First-principles data

La3InO6 (R-3, No. 148)
functional: r²SCAN
bulk modulus: 125 GPa

Sc2MnAl3 (P6_3/mmc, No. 194)
functional: r²SCAN
bulk modulus: 91 GPa

Hf3SiB4 (P-6m2, No. 187)
functional: r²SCAN
bulk modulus: 209 GPa

Cu3Ga4Se8 (C2, No. 5)
functional: r²SCAN+rVV10
bulk modulus: 59 GPa

Ti5B2C3 (Cmmm, No. 65)
functional: r²SCAN
bulk modulus: 230 GPa

RuIr2Zn9 (P63/mmc)
functional: r²SCAN
bulk modulus: 158 GPa

AlSiS3 (R-3)
functional: r²SCAN+rVV10
bulk modulus: 44 GPa

m-ZrO2
functional: r²SCAN
bulk modulus: 190 GPa
experimental value: bulk modulus 159 GPa (powder, 298 K, synchrotron X-ray diffraction under hydrostatic pressure)

CsTlF3 (Fm-3m)
functional: r²SCAN+rVV10
bulk modulus: 40 GPa

TlPb15Te16 (Im-3m)
functional: r²SCAN
bulk modulus: 41 GPa

RhBO3 (Pnma, No. 62)
functional: r²SCAN
bulk modulus: 220 GPa

Ta3MoC4 (Pm-3m)
functional: r²SCAN
bulk modulus: 341 GPa